DFT results

Na2InCrO4 [C2/m], -1.5% biaxial strain in the (001) plane by MACE-MPA-0 (machine-learned potential) => volume 12 Å^3/atom
Cu4Mg4AsP3 [P-43m] by MACE-MPA-0 (machine-learned potential) => shear modulus (VRH average) 29.35 GPa, E_Hill 78.23 GPa, elastic stiffness constant C11 106.4 GPa, elastic stiffness constant C12 63.55 GPa, elastic stiffness constant C44 36.24 GPa
WSeTe [P-6m2, hexagonal], -0.75% biaxial strain in the (0001) plane by PBE+D3(BJ) (remark: doubtful) => total (electronic + ionic) dielectric constant 16
Cu3NiIr2Co2 [P1, triclinic], +0.8% biaxial strain in the (001) plane by MACE-MPA-0 (machine-learned potential) => volume 13 Å^3/atom
PdNi3 [Fm-3m, cubic], at 2 GPa by r2SCAN => mean density of states in a window of roughly ±0.2 eV centred on EF 1.014 states/eV per atom, Fermi velocity averaged over the Fermi surface 3.515 10⁵ m/s, near-EF spin polarization -74.35 %, largest atomic spin magnetic moment 0.786 μ_B
Ni3CoSi4 [Pm, monoclinic], +3% biaxial strain in the (100) plane by PET-MAD-S 1.6 (machine-learned potential) => volume 12 Å^3/atom
Pb2SnGe [P-4m2], -3% uniaxial strain along [110] by rVV10 => mean density of states in a window of roughly ±0.2 eV centred on EF 0.215 states/eV per atom, Fermi velocity averaged over the Fermi surface 6.820 10⁵ m/s
SnHfGe2O8 [Cmm2, orthorhombic] by LAK => hole conductivity effective mass (directional harmonic mean) 1.710 m₀
cubic rhenium trioxide [Pm-3m, cubic] by r2SCAN (remark: doubtful) => mean density of states in a window of roughly ±0.2 eV centred on EF 0.219 states/eV per atom
NiCo2Ta3Si3 [P3m1, trigonal] by PBE => volume 15 Å^3/atom
W2SSe3, free-standing 2D crystal, +1.6% uniaxial strain in its plane, at right angles to a shortest lattice vector by HSE06@PBE (remark: doubtful) => CBM depth below vacuum 3.6 eV
InGaO3 [Pm-3m] by vdW-DF-C09 (remark: doubtful) => mean density of states in a window of roughly ±0.2 eV centred on EF 0.363 states/eV per atom
CdCo2SnO6 [R3] by PBEsol+U => hole conductivity effective mass (directional harmonic mean) 2.419 m₀
AsPN2Cl4 [Cm, monoclinic] by PBEsol => calculated VBM–CBM gap 2.8 eV
HgCd3Te4 [Pm, monoclinic], -1.5% uniaxial strain along [010] by PBE+D3 => calculated VBM–CBM gap 0.2 eV; vs expt.: Cd0.75Hg0.25Te (alloy, F-43m): optical gap 1.15 eV (film, electrodeposited as x = 0.72, annealed at 300 C with Hg loss, optical absorption)
Ti2SnPb3O9 [Cm, monoclinic], +0.5% uniaxial strain along [010] by LDA+U (remark: doubtful: the cell may not be fully relaxed) => calculated VBM–CBM gap 2.5 eV
Bi (bismuth) [P4/nmm, tetragonal], at 3 GPa by PBEsol => mean density of states in a window of roughly ±0.2 eV centred on EF 0.514 states/eV per atom, Fermi velocity averaged over the Fermi surface 13.77 10⁵ m/s
Mn3CoB2 [Fmm2, orthorhombic] by MACE-MPA-0 (machine-learned potential) => volume 9 Å^3/atom
InGaN2 [Pmc21], -1% uniaxial strain along [001] by HSE06@PBE => calculated VBM–CBM gap 1.5 eV; vs expt.: In0.5Ga0.5N (alloy, wurtzite, P63mc): band gap 1.75 eV (film, 295 K, optical absorption)
Sn2GeSiO8 [Pmmm, orthorhombic], +3% shear strain between [010] and [100] by PBEsol => calculated min. direct gap 1.115 eV
KGaF4 [I4/mcm], on the lattice of KAuF4 by PBE (remark: doubtful) => average nearest-neighbor distance 2.007 angstrom, average of the 4 shortest interatomic distances from the Ga site 1.838 angstrom
FeNi3 [R-3m, rhombohedral], -1.2% uniaxial strain along [0001] by PET-OMat-S (machine-learned potential) => volume 11 Å^3/atom; vs expt.: unstrained FeNi3 (Pm-3m): volume 11.14 Å³/atom (diffraction)
Cu2Au [I4/mmm, tetragonal], +0.5% uniaxial strain along [110] by PBEsol => a 3.056 angstrom, cell length c 8.542 angstrom, density ρ 13.49 g/cm3, average nearest-neighbor distance 2.536 angstrom, shortest center-to-vertex distance in the Cu coordination polyhedron 2.485 angstrom, maximum distance from Cu to its first-shell neighbors 3.056 angstrom
Zn3MnK4F12 [R-3m, rhombohedral] by r2SCAN => largest atomic spin magnetic moment 4.610 μ_B